Calculations on MgZn<sub>2</sub>Te<sub>3</sub> (magnesium zinc telluride) [#9] with QSGW yield a computed E<sub>gap</sub> of 3.40 eV. Calculations on Sr<sub>3</sub>As<sub>14</sub> (strontium arsenide) [#14] with hybrid DFT (HSE06) yield a computed E<sub>gap</sub> of 1.78 eV. With DFT (r2SCAN), we obtain for the Ca-Cu-Zn compound CaCu<sub>2</sub>Zn<sub>9</sub> [#141] a computed E<sub>gap</sub> of 0.00 eV. Calculations on Y<sub>3</sub>MnO<sub>7</sub> (yttrium manganese oxide) [#38] with hybrid DFT (HSE06) yield a computed E<sub>gap</sub> of 0.79 eV. With hybrid DFT (HSE06), we obtain for Ba<sub>2</sub>LaSbO<sub>6</sub> [#148] a computed E<sub>gap</sub> of 5.94 eV. With r2SCAN+rVV10, we obtain for Ba<sub>2</sub>OTe [#129] a computed E<sub>gap</sub> of 2.10 eV. When Ba2OTe (P4/nmm) is measured, the optical gap is 2.93 eV (for light polarised perpendicular to c, at an unstated temperature, by optical absorption, on a thin flake of a single crystal). With hybrid DFT (HSE06), we obtain for Te<sub>2</sub>Se [#186] a computed E<sub>gap</sub> of 0.80 eV. With hybrid DFT (HSE06), we obtain for In2SbP [I-42d] a computed E<sub>gap</sub> of 0.70 eV. Calculations on Al<sub>2</sub>Si<sub>2</sub>O<sub>7</sub> [#15] with PBE0 yield a computed E<sub>gap</sub> of 7.92 eV. With DFT (r2SCAN), we obtain for Co<sub>21</sub>Ga<sub>2</sub>B<sub>6</sub> (cobalt gallium boride) [#225] a computed E<sub>gap</sub> of 0.00 eV. Calculations on full-Heusler Rh<sub>2</sub>MnSn with DFT (r2SCAN) yield a computed E<sub>gap</sub> of 0.00 eV. With hybrid DFT (HSE06), we obtain for ZrSnTe<sub>4</sub> (zirconium tin telluride) [#36] a computed E<sub>gap</sub> of 0.73 eV. Calculations on KAs [P212121] with hybrid DFT (HSE06) yield a computed E<sub>gap</sub> of 1.33 eV. Calculations on Ag<sub>2</sub>BeSnSe<sub>4</sub> (silver beryllium tin selenide) [#82] with hybrid DFT (HSE06) yield a computed E<sub>gap</sub> of 1.41 eV. Calculations on Mg<sub>2</sub>SnN (magnesium tin nitride) [#194] with DFT (r2SCAN) yield a computed E<sub>gap</sub> of 0.00 eV. With hybrid DFT (HSE06), we obtain for Cs<sub>3</sub>OI [#194] a computed E<sub>gap</sub> of 2.94 eV. Calculations on BaSr<sub>2</sub>AlO<sub>4</sub>F [#140] with hybrid DFT (HSE06) yield a computed E<sub>gap</sub> of 6.12 eV. Calculations on ZrMoN<sub>2</sub> (zirconium molybdenum nitride) [#62] with hybrid DFT (HSE06) yield a computed E<sub>gap</sub> of 0.00 eV. With hybrid DFT (HSE06), we obtain for Li<sub>2</sub>AgP (lithium silver phosphide) [#194] a computed E<sub>gap</sub> of 0.00 eV. With hybrid DFT (HSE06), we obtain for C<sub>2</sub>H<sub>6</sub>TeI<sub>2</sub> [#15] a computed E<sub>gap</sub> of 2.56 eV. With hybrid DFT (HSE06), we obtain for cubic Be<sub>3</sub>N<sub>2</sub> a computed E<sub>gap</sub> of 4.57 eV. As measured, Be3N2 (Ia-3) has a band gap of 3.8 eV (film, ellipsometry). With hybrid DFT (HSE06), we obtain for BaBeSiO<sub>4</sub> [#8] a computed E<sub>gap</sub> of 6.32 eV. With G0W0 with spin-orbit coupling, we obtain for Ga2GeTe [I-42d] a computed E<sub>gap</sub> of 0.90 eV. Calculations on Pt<sub>2</sub>Te<sub>3</sub> (platinum telluride) [#166] with hybrid DFT (HSE06) yield a computed E<sub>gap</sub> of 0.00 eV. Calculations on Sr<sub>5</sub>CaO<sub>6</sub> (strontium calcium oxide) [#12] with hybrid DFT (HSE06) yield a computed E<sub>gap</sub> of 4.84 eV. With hybrid DFT (HSE06), we obtain for ScPO4·2H2O [P21/c] a computed E<sub>gap</sub> of 7.16 eV. Calculations on Mg(BF4)F [C2/c] with hybrid DFT (HSE06) yield a computed E<sub>gap</sub> of 10.01 eV. Calculations on NaAsTe<sub>2</sub> [#15] with hybrid DFT (HSE06) yield a computed E<sub>gap</sub> of 1.06 eV. With DFT (r2SCAN), we obtain for FeB-type YNi [Pnma] a computed E<sub>gap</sub> of 0.00 eV. Calculations on MgSiO3 [P-1] with hybrid DFT (HSE06) yield a computed E<sub>gap</sub> of 6.20 eV. When MgSiO3 (enstatite, Pbca) is measured, the band gap is 8.8 eV (300 K, normal-incidence specular reflectance). With hybrid DFT (HSE06), we obtain for Ca<sub>2</sub>TiSiO<sub>6</sub> [#225] a computed E<sub>gap</sub> of 4.08 eV. With hybrid DFT (HSE06), we obtain for BaSbF5 [Pbcm] a computed E<sub>gap</sub> of 6.13 eV.